First-principles data

crystal	symmetry	case	measured	functional	remark	result
CdZnS2	P-4m2	-1.5% biaxial strain in the (001) plane	-	PBEsol	-	calculated Eg^dir 1.197 eV
Br4PbSn	P2/m, no. 10	applied [010]–[001] shear of +5.4%	-	LDA	-	calculated Eg^dir 1.927 eV
zirconium diarsenide	Pnma, no. 62	applied [100]–[010] shear of +2.25%	-	r2SCAN	-	average distance from each atom to its closest neighbor 2.705 angstrom; distance from zirconium to the closest atom in its first coordination shell 2.784 angstrom; longest Zr bond length in the first coordination shell 2.976 angstrom
O6Pb2TaTi	Fm-3m, no. 225	-	-	PBEsol	-	ΔEf -2.30 eV atom⁻¹
CN3Ti4	Pm-3m, no. 221	in the Zr4CN3 lattice	-	PBEsol	-	average DOS within approximately ±0.2 eV of the Fermi level 0.513 states/eV per atom
ClLi4P	R-3m, no. 166	biaxially strained by -1% in the (0001) plane	-	PBEsol	-	effective mass of electrons 0.31 m₀
Ruddlesden–Popper Li2O7SrTa2	I4/mmm, no. 139	-	-	LAK	-	directionally averaged hole effective mass (harmonic mean) 1.545 m₀
Pb2S5Te	C2/c, no. 15	-	-	PBE	-	calculated electronic band gap 0.49 eV
N-phase sodium niobium oxide	-	-	volume = 11.93 Å³/atom (84 K, diffraction)	MACE-MPA-0+D3(BJ) (machine-learned potential)	-	mean atomic volume 12.3 Å³ per atom
Al3As4B2Sb	Cm, no. 8	-	-	PET-OMat-S+D3(BJ) (machine-learned potential)	-	polycrystalline shear modulus in the Voigt-Reuss-Hill approximation 35.20 GPa; E_Hill 92.01 GPa; Poisson's ratio (Voigt–Reuss–Hill average) 0.307; Vickers hardness HV from an empirical formula 5.315 GPa; polycrystalline longitudinal sound velocity 5.396 km/s; transverse sound velocity vt of the polycrystalline aggregate 2.847 km/s
zabuyelite (lithium carbonate)	-	-	optical gap = 7.5 eV (roughly, between 7.1 and 7.6 eV by the onset's assumed shape, at 295 K, by reflection electron energy loss spectroscopy)	mBJ	-	calculated Eg^dir 7.636 eV
AgIn	P4/mmm	+2.4% biaxial strain in the (001) plane	-	PBE	-	mean atomic volume 21.8 Å³ per atom
GeBiTe2	C2/m	-	-	PBE	doubtful	average DOS within approximately ±0.4 eV of the Fermi level 0.535 states/eV per atom; energy relative to the ordered R-3m structure 15.13 meV per atom
IInPSc	P4mm, no. 99	at 4.5 GPa	-	r2SCAN	-	average DOS within approximately ±0.2 eV of the Fermi level 0.285 states/eV per atom; average band velocity magnitude at EF 4.498 10⁵ m/s
AgZn	R-3m	-	AgZn (Pm-3m): volume = 15.72 Å³/atom (diffraction)	vdW-DF-cx	-	mean atomic volume 15.6 Å³ per atom
CoCr4MgO8	F-43m, no. 216	-	-	r2SCAN	not the ground state	largest on-site spin moment 2.908 μ_B